Calculations on zirconium germanate (P2₁/c, no. 14) with PBE+U yield a hole mass (harmonic mean over directions) of 1.875 m_e.
With r2SCAN+SOC, we obtain for rock salt hafnium nitride (Fm3̄m, no. 225) a volume of 11.6 Å³ per atom. Experiment gives it a volume of 11.53 Å³/atom (diffraction).